Simulation summary

Rb₂Ag₄S₃ (space group C2/m); AM05; calculated gap between the highest occupied and lowest unoccupied levels 0.200 eV
InSbO₃ (space group R3m), (112̄0) slab, slab thickness = 11.9 Å; DFT (LDA) (remark: doubtful: it includes the strain energy of another functional's geometry); specific surface energy 1.0 J/m²
wolframite-type MgMoO4 (space group P2/c), Re substituting for Mg, 1 in 4; DFT (LDA); total spin magnetic moment of the cell 1.069 μ_B; highest spin magnetic moment among all atomic sites 0.779 μ_B
InGaPAs (space group Pmm2), (010) surface, 10.2 Å film; HISS; CBM depth below vacuum 4.0 eV
Ba2AgGa4Ge3 (space group C222), Zn substituting for Ga (site 1 of 3), 1 in 12; DFT (PBEsol); density of states N(E) averaged over approximately E_F ± 0.4 eV 0.342 states/eV per atom
ScTiSi, thin (001)-oriented layer, thickness: approx. 7 Å, indexing: ordered cell, substitution: Zr for outermost Sc; hybrid DFT (HSE06); calculated E_g 0.0 eV
LaZn₄ (space group Cmcm), (100) slab, slab thickness = 6.2 Å; DFT (PBEsol) (remark: doubtful); density of states N(E) averaged over approximately E_F ± 0.2 eV 0.751 states/eV per atom
L1₂-ordered Pt₃Ag, Sr(Ag), 1/8 substitution; hybrid DFT (HSE06); substitution energy E_sub -0.9 eV
Sr₂NbN₃ (space group C2/c), (001) slab, slab thickness = 6.2 Å; hybrid DFT (HSE06); calculated E_g^dir 2.405 eV
L12 TiPt₃, Zn(Ti), 1/8 substitution; DFT (r2SCAN); lattice constant a 3.916 Å; average nearest-neighbor distance at the 12-coordinate dopant site 2.793 Å; atomic volume change ΔΩ/Ω_0 -0.350 %
Ca₂LaY (space group P4mm), (110) slab, slab thickness = 10.5 Å; MS-PBEl (remark: doubtful: it includes the strain energy of another functional's geometry); specific surface energy 0.6 J/m²
RuB2 (space group Pmmn), Zn substituting for Ru, 1 in 8; r2SCAN-L; substitution energy E_sub 3.0 eV
MgLaPd (space group P-62m); hybrid DFT (HSE06) (remark: doubtful: it includes the strain energy of another functional's geometry); ΔE_f -0.8 eV/atom
Nb2O5 (space group C2/m); DFT (r2SCAN) (remark: doubtful: a label or description may not fit the structure that was computed); atomic volume 17 Å³/atom [experimental value: Nb2O5 (C2/c): volume = 11.91 Å³/atom (diffraction)]
ordered ZnSe₀.₂Te₀.₈ (space group Cm), (010) slab, slab thickness = 4.2 Å; BEEF-vdW (remark: doubtful: it includes the strain energy of another functional's geometry); specific surface energy 0.2 J/m²
Cr₂Fe (space group Fmmm); DFT (r2SCAN) (remark: doubtful: the cells may be in different spin or electronic states, so their differences needn't come from the stated change); mean nearest-neighbour distance 2.436 Å; minimum nearest-neighbour distance 2.436 Å
BiAlB2O6 (space group C2); DFT (PBEsol); mean high-frequency relative permittivity 3.073; directionally averaged long-wavelength refractive index 1.753
Zn₃Cd₂HgTe₆ (space group Cm); PET-OMat-S+D3(BJ) (machine-learned potential); Hill-averaged shear modulus G_H 16.12 GPa; E_VRH 43.00 GPa; ω_max(Γ) of the simulation cell 180.6 cm⁻¹; Hill-averaged Poisson ratio 0.334; v_L (polycrystal) 3.252 km s⁻¹; polycrystalline transverse sound velocity 1.624 km s⁻¹
AgSbS₂ (space group Pnma), (100) slab, slab thickness = 12.3 Å; HSEsol+SOC; calculated E_g^dir 1.267 eV [experimental value: bulk AgSbS2 (miargyrite, monoclinic, Cc): band gap = 1.72 eV (powder, diffuse reflectance spectroscopy)]
PoS (space group P1), Oᵢ⁰, S-rich environment, 24 atoms per supercell; DFT (PBEsol); defect formation energy -0.5 eV
Nb₆O (space group C2/m), V(Nb)⁰ (site 2 of 2), Nb-rich environment, 28 atoms per supercell; DFT (r2SCAN); defect formation energy 3.2 eV
LaPtAuAl₅ (space group Imm2), (010) slab, slab thickness = 10.9 Å; DFT (r2SCAN); specific surface energy 1.4 J/m²
Ni₃InAl₂ (space group P4/mmm), (110) slab, slab thickness = 8.3 Å; GAM (remark: doubtful: it includes the strain energy of another functional's geometry); specific surface energy 1.7 J/m²
Sc4PdGa3 (space group Pmm2), neutral Sc vacancy (next to 3 Ga and 4 Pd), 32-atom cell; HSE03; density of states N(E) averaged over approximately E_F ± 0.4 eV 0.600 states/eV per atom